When Cu4ZrHf3 (space group P4/mmm) is calculated with PBEsol, the electronic density of states near the Fermi level (within about 0.2 eV) is 1.322 states/eV per atom and the electron spin polarization in an energy window around EF is 2.74 %. We ran GW (G0W0 from HSE06) on lead tetragermanate (space group C2) and found that its calculated minimum vertical band gap is 6.159 eV. When In2Au3 (space group Fddd) is calculated with AM05 (remark: doubtful: it includes the strain energy of another functional's geometry), the enthalpy of formation is 0.0 eV atom⁻¹. When Ta6SiC2 (space group P-6) is calculated with PET-MAD-S 1.6 (machine-learned potential), the enthalpy of formation is -0.3 eV atom⁻¹. When Bi3La4Te (space group P2/c) is calculated with r²SCAN, the electronic density of states near the Fermi level (within about 0.4 eV) is 0.352 states/eV per atom and the energy relative to the I4/mmm ordering is 1.237 meV/atom. Experiment gives YFeO3 (Pnma) a volume of 11.19 Å³/atom (diffraction). When yttrium orthoferrite (space group P4mm) is calculated with PBEsol (remark: not the ground state), the mean atomic volume is 12 Å^3/atom. We ran HSE06 on ScNa3Cl6 (space group R3) (same cell size and shape as Na3LuCl6) (remark: doubtful) and found that its effective mass of electrons is 5.81 m_e. When CaSrP4 (space group C2) is calculated with HISS+SOC, the electronic density of states near the Fermi level (within about 0.2 eV) is 0.155 states/eV per atom. When Mg6W (space group Fm-3m) is calculated with PBEsol, the electronic density of states near the Fermi level (within about 0.2 eV) is 1.066 states/eV per atom, the GH is 26.86 GPa, the modulus of elasticity (Hill average) is 69.47 GPa, the C11 is 77.56 GPa, the C12 is 45.27 GPa and the C44 is 37.77 GPa. When Hf7Mg2O16 (space group R-3) is calculated with SevenNet-0 (machine-learned potential), the enthalpy of formation is -3.4 eV atom⁻¹. When Zn9Se8 (space group Fm-3m) is calculated with PBEsol, the enthalpy of formation is -0.4 eV atom⁻¹. We ran EAM (force field) on Ni5Pd3 (space group Cmmm) and found that its K0 is 147 GPa. We ran BEEF-vdW on CuTlSe (space group P63/mmc) (remark: doubtful: differences from other cells or methods may come from unequal k-meshes, smearings or other settings) and found that its K0 is 37 GPa. When Mn2FeInN (space group P4/mmm) is calculated with SCAN (remark: doubtful: it relaxed to a cell whose proportions differ from the given one's by over 8%), the electronic density of states near the Fermi level (within about 0.2 eV) is 0.555 states/eV per atom, the electron spin polarization in an energy window around EF is -45.60 % and the largest local spin magnetic moment μ_spin is 3.406 μ_B. When NbTaC2 (space group Pm) is calculated with SCAN, the electronic density of states near the Fermi level (within about 0.4 eV) is 0.326 states/eV per atom. When Pb3GeO8 (space group P2) ((001) biaxial strain, ε = -4.5%) is calculated with PBEsol, the strain energy is 39.26 meV/atom and the ⟨σ∥⟩ (tension positive) is -11.55 GPa.